KTP-type rubidium titanyl arsenate / HSEsol / mean atomic volume: 15 Å3/atom [expt.: volume = 14.90 Å³/atom (295 K, diffraction)]